r2SCAN gives ordered InSb₀.₂₅P₀.₇₅ (Cm) a formation energy of -0.29 eV/atom.
MS-PBEl predicts that ordered CuNiAs₀.₅P₀.₅ (P4mm) (remark: doubtful: it includes the strain energy of another functional's geometry) has a formation energy of -0.17 eV/atom.
PBEsol predicts that CaZn₂In (P4/mmm) has a formation energy of -0.15 eV/atom.
GAM gives alpha-trisilicon tetranitride (P31c) (remark: doubtful: it includes the strain energy of another functional's geometry) a formation energy of -0.86 eV/atom. Measurements on it find a formation enthalpy of -828.7 kJ/mol (powder, 298.15 K, fluorine combustion calorimetry).
PBEsol gives ordered Cd₀.₂₅Hg₀.₅Zn₀.₂₅S₀.₂₅Te₀.₇₅ (Amm2) a formation energy of -0.24 eV/atom.
r2SCAN+rVV10 predicts that Ag₂Pd₂SnSb (P4mm) has a formation energy of -0.20 eV/atom.
HSE06 predicts that LaYGa₂Ge₂ (P3̄m1) (remark: doubtful: it includes the strain energy of another functional's geometry) has a formation energy of -0.76 eV/atom.
PBEsol gives Mo₂Ru₂CN (Imm2) a formation energy of 0.06 eV/atom.
HSE06 gives YMoSn (P4/nmm) a formation energy of -0.28 eV/atom.
r2SCAN predicts that LaGa₆Si (P4/mmm) has a formation energy of -0.27 eV/atom.
PBEsol predicts that ordered Ga₀.₅Al₀.₂₅In₀.₂₅As₀.₇₅Sb₀.₂₅ (Cm) has a formation energy of -0.24 eV/atom.
HSE06 predicts that Ni₂Al₂Ge (P3̄m1) has a formation energy of -0.53 eV/atom.
PBEsol predicts that ScGeTe (P4/nmm) has a formation energy of -0.87 eV/atom.
PBEsol gives Mg2CdZn2O5 (R-3m) a formation energy of -1.87 eV/atom.
HSE06 gives Gd₅ScTeO₁₂ (P1) a formation energy of -3.13 eV/atom.
r2SCAN+D3(BJ) gives 6H hexagonal perovskite Ba₃SrTa₂O₉ a formation energy of -3.31 eV/atom.